First-principles data

r²SCAN run on Cu2Cr3TiS8 (R-3m) finished: volume = 17.3 Å³ per atom
r²SCAN+rVV10 run on monoclinic BaSeF (No. 12) finished: volume = 24.2 Å³ per atom
r²SCAN run on rhombohedral NiGeO3 (No. 148) finished: volume = 9.6 Å³ per atom
r²SCAN run on monoclinic Sr2Ta2O7 (strontium pyrotantalate) (No. 14) finished: volume = 13.9 Å³ per atom [measured: Sr2Ta2O7 (Cmc21): volume = 13.84 Å³/atom (diffraction)]
r²SCAN run on monoclinic Al2Se2S (No. 9) finished: volume = 24.4 Å³ per atom
r²SCAN run on rhombohedral CaLaC (No. 160) finished: volume = 28.2 Å³ per atom
r²SCAN+rVV10 run on TlSe-type indium(II) telluride finished: volume = 32.0 Å³ per atom [measured: InTe (Fm-3m): volume = 29.22 Å³/atom (diffraction)]
r²SCAN+U run on trigonal BaNi2F6 (No. 162) finished: volume = 15.2 Å³ per atom